Calculated properties

| Compound | Space group | Case | Theory | Remark | Result | lab value |
|---|---|---|---|---|---|---|
| cubic ScHf8Zr12Nb6N27 | Fm-3m | - | DFT-r2SCAN | - | computed band gap 0.00 eV | - |
| monoclinic Y2Se3 | C2/m | - | r²SCAN+rVV10 | - | density 4.85 g/cm³; energy above competing phases 53 meV/atom; cohesive energy 5.50 eV/atom | Y2Se3 (Fddd): density = 5.13 g/cm³ |
| CoGeO4 | P-421m | - | DFT-r2SCAN | the magnetic order is undecided | largest atomic moment 0.64 μB; magnetisation 0.22 T; size of the spin polarisation at Fermi level 100 %; lead of parallel spins over the best other order 2.4 meV per magnetic atom | - |
| monoclinic CsCe12O24 | P2/m | - | DFT-r2SCAN | - | density 6.44 g/cm³; energy above competing phases 24 meV/atom; cohesive energy 6.75 eV/atom; states at Fermi level 0.45 per eV per atom | - |
| triclinic Ac2Si2S7 | P-1 | - | DFT-HSE06 | - | strongest infrared line in HSE06 480 cm⁻¹; strength of the strongest infrared line in HSE06 603 km/mol per formula unit; strength per volume of all the infrared lines in HSE06 19.42 km/mol per Å³; share of the strongest infrared line in the strength of all, in HSE06 12 %; highest vibration at Γ, without the longitudinal shift, in HSE06 593 cm⁻¹ | - |
| Mg14ZnO15 | I4/m | - | DFT-r2SCAN | - | volume 9.3 Å³/atom | - |
| orthorhombic ordered Hf2In0.5Ga0.5N(0 0 1) slab | Pmmn | - | DFT-r2SCAN | - | surface energy 1.56 J/m2 | - |
| Sn5As6 | R-3m | - | DFT-r2SCAN | - | density 6.51 g/cm³; energy above competing phases 55 meV/atom; cohesive energy 3.06 eV/atom; states at Fermi level 0.39 per eV per atom | - |
| Na2BiSbO6 | R3 | - | DFT-HSE06 | - | computed least direct gap 3.26 eV | - |
| tetragonal UAl3 | I4/mmm | - | DFT-r2SCAN | - | root-mean-square Fermi velocity 3.45 10⁵ m/s; plasma frequency along a 2.68 eV; plasma frequency along b 2.68 eV; plasma frequency along c 4.32 eV | - |
| α-quartz-type BeF2 | - | - | r²SCAN+rVV10 | - | volume 10.4 Å³/atom | volume = 11.21 Å³/atom (100 K, diffraction) |
| monoclinic NiPd3Si4 | P21/m | - | DFT-r2SCAN | - | computed band gap 0.00 eV | - |
| trigonal Zr9C2N4 | P-3c1 | dilute Cu impurity | DFT-r2SCAN | - | heat of solution of Cu 0.82 eV; heat of solution of Cu at saturation 1.23 eV; change of volume by one atom of Cu 11.9 Å³; excess of the heat at saturation over that from the element 0.41 eV | - |
| monoclinic SiSeS | P21/c | - | vdW-DF3-opt2 | - | formation energy -0.52 eV/atom | - |
| trigonal Mg4GeBiI | P-3m1 | - | r²SCAN+rVV10 | - | volume 26.8 Å³/atom | - |
| monoclinic GaPO4 | P21/c | - | DFT-HSE06 | - | computed least direct gap 6.74 eV; density 2.85 g/cm³; energy above competing phases 7 meV/atom | GaPO4 (P3121): band gap = 7.1 eV; GaPO4 (α-quartz homeotype, P3121): density = 3.57 g/cm³ (single crystal, 298 K) |